Calculated properties

* alpha-tantalum, ε_[111] = +1.2%, uniaxial: r2SCAN volume 18 Å³/atom [measured: unstrained Ta (Im-3m): volume = 18.06 Å³/atom (diffraction)]
* Y2ScInN4 (space group Pmm2, no. 25): PBEsol volume 13 Å³/atom
* Hg4Zn3Se2Te5 (space group R3m, no. 160): Stillinger-Weber (force field) volume 30 Å³/atom
* alpha-TiPt: EAM (force field) volume 16 Å³/atom [measured: TiPt (Pm-3m): volume = 16.26 Å³/atom (diffraction)]